Calculations on Sr3Ca3CoCu2Al3 in Cm (at 1 GPa) with PET-OMat-S (machine-learned potential) (remark: without LO-TO splitting) yield a highest zone-center phonon of 310 cm-1. Calculations on RbSc2Cl7 in Cmmm (+3% biaxial strain in the (001) plane) with r2SCAN+D3(BJ) (remark: without LO-TO splitting) yield a highest zone-center phonon of 288 cm-1. As measured, PbS (Fm-3m) has a highest zone-centre phonon of 65.04 cm⁻¹ (300 K, zone-centre TO phonon). With HISS, we obtain for galena (lead(II) sulfide) in No. 225 (remark: without LO-TO splitting) a highest zone-center phonon of 23 cm-1. With HISS, we obtain for orthorhombic K2Na2HfTe4 in No. 21 (remark: without LO-TO splitting) a highest zone-center phonon of 222 cm-1. Calculations on Cd2GeSiBi4 in I-4 with GGA-PBEsol (remark: without LO-TO splitting) yield a highest zone-center phonon of 285 cm-1. Calculations on rhombohedral LaZnGa2 in No. 166 with r2SCAN meta-GGA (remark: without LO-TO splitting) yield a highest zone-center phonon of 202 cm-1. Calculations on orthorhombic V2Co3Ni in No. 65 with PET-OMat-S (machine-learned potential) (remark: without LO-TO splitting) yield a highest zone-center phonon of 304 cm-1. Calculations on cubic CoPdNi4 in No. 216 with r2SCAN meta-GGA (remark: without LO-TO splitting) yield a highest zone-center phonon of 418 cm-1. With GGA-PBEsol, we obtain for tetragonal LuScTi4Co6 in No. 139 (at a pressure of 5 GPa) (remark: without LO-TO splitting) a highest zone-center phonon of 308 cm-1. Calculations on orthorhombic Li2CdSiSe2Te2 in No. 42 with PET-MAD-S 1.6+D3(BJ) (machine-learned potential) (remark: without LO-TO splitting) yield a highest zone-center phonon of 407 cm-1. Calculations on rhombohedral In3AlPAs3 in No. 160 (uniaxial strain ε = -1.5% along [1-100]) with GGA-PBEsol (remark: without LO-TO splitting) yield a highest zone-center phonon of 357 cm-1. Experimentally, InVO4 (Cmcm) has a highest zone-centre phonon of 918 cm⁻¹ (Raman). Calculations on monoclinic indium vanadate in No. 12 with GGA-PBEsol (remark: without LO-TO splitting) yield a highest zone-center phonon of 958 cm-1. Measurements on C2HgN2S2 (C2/m) find a highest zone-centre phonon of 2112 cm⁻¹ (Raman spectroscopy). With MACE-MPA-0+D3(BJ) (machine-learned potential), we obtain for monoclinic C2HgN2S2 in No. 14 (remark: without LO-TO splitting) a highest zone-center phonon of 2167 cm-1. With rev-vdW-DF2, we obtain for orthorhombic InCl (indium(I) chloride) in No. 63 (remark: without LO-TO splitting) a highest zone-center phonon of 124 cm-1. With HSE06 hybrid DFT, we obtain for monoclinic CsRbThBaS4 in No. 10 (lattice fixed to that of CsRbThPbS4) (remark: without LO-TO splitting) a highest zone-center phonon of 295 cm-1. Calculations on tetragonal ordered In0.8Al0.2N in No. 119 with MACE-MPA-0+D3(BJ) (machine-learned potential) (remark: without LO-TO splitting) yield a highest zone-center phonon of 659 cm-1.